Computed values

Calculations on rock-salt TaC (Fm3̄m, #225) with r2SCAN meta-GGA (remark: without LO-TO splitting) yield a highest-frequency Γ mode without LO–TO splitting of 534 cm⁻¹.
With DFT (PBEsol), we obtain for Sn4ZnSe5 (I4/mmm) (at 2 GPa) a V/N of 24.2 Å^3/atom.
With Stillinger-Weber (force field), we obtain for 15R-ZnS (R3m) (-3.6% uniaxial strain along [11-20]) a V/N of 19.6 Å^3/atom. Experimentally, unstrained ZnS (15-layer polytype, R3m) has a volume of 19.85 Å³/atom (diffraction).
Calculations on karrooite (MgTi₂O₅) with SevenNet-l3i5 (machine-learned potential) yield a V/N of 11.7 Å^3/atom. When MgTi2O5 (Cmcm) is measured, the volume is 11.37 Å³/atom (diffraction).
Calculations on TiMoN₂ (P3̄m1, #164) (on the lattice of ZrMoN2) with r2SCAN+rVV10 yield a N(E) within ~0.2 eV of E_F of 0.383 states/eV per atom and a mean magnitude of the group velocity on the Fermi surface of 3.059 10⁵ m/s.
With PET-OMAD-S+D3(BJ) (machine-learned potential), we obtain for ordered WS₁.₅Se₀.₅ (Cm, #8) (+2% biaxial strain in the (100) plane) a strain energy of 12.61 meV atom⁻¹ and an average in-plane stress (tensile positive) of 5.773 GPa.
Calculations on ordered Sn₀.₅Si₀.₅O₂ (C2, #5) with DFT (PBEsol) yield a bulk elastic modulus of 22 GPa.
Calculations on Y3C2I (P-3m1) with GW (G0W0@LDA) yield a calculated lowest direct bandgap of 0.699 eV.
With optB88-vdW, we obtain for WSiC₂ (R3m, #160) a N(E) within ~0.2 eV of E_F of 0.392 states/eV per atom and a mean magnitude of the group velocity on the Fermi surface of 3.395 10⁵ m/s.
With GFN1-xTB (tight binding), we obtain for an atomically thin sheet of ordered W₀.₅Mo₀.₅SSe (remark: without LO-TO splitting) a highest-frequency Γ mode without LO–TO splitting of 399 cm⁻¹.
Calculations on GaSe (C2/m, #12) with r2SCAN+D3(BJ) yield a mass density of 4.919 g cm⁻³, a mean nearest-neighbor separation of 2.451 Å, a unit-cell edge length a of 10.10 Å, a lattice constant b of 3.777 Å, a unit cell dimension c of 5.476 Å and a conventional unit-cell parameter β of 106.0 deg. In experiments on GaSe (hexagonal, layered), the density is 5.03 g/cm³.
With HSE06@PBE, we obtain for Al6As2PSb3 (Cm) (+1.5% shear strain between [100] and [010]) a calculated lowest direct bandgap of 1.024 eV.
With DFT (PBEsol), we obtain for an atomically thin sheet of VSSe a net magnetization of 0.29 μB/atom.
Calculations on MnP-type WP (Pnma, #62) (-0.5% uniaxial strain along [100]) with PET-MAD-S 1.6 (machine-learned potential) yield a V/N of 14.5 Å^3/atom. In experiments on unstrained WP (Pnma), the volume is 14.39 Å³/atom (diffraction).
Calculations on VNiGeSi (Pm, #6) with DFT (PBE) yield a V/N of 14.1 Å^3/atom.
Calculations on VTaC2 (P-6m2) with MACE-MPA-0 (machine-learned potential) yield an elastic modulus C44 of 188.7 GPa, a Poisson's ratio (Voigt–Reuss–Hill average) of 0.280, a longitudinal wave speed c_L in a polycrystal of 7.350 km s⁻¹, a polycrystalline shear wave velocity of 4.064 km s⁻¹ and a Debye temperature from elastic constants of 626.1 K.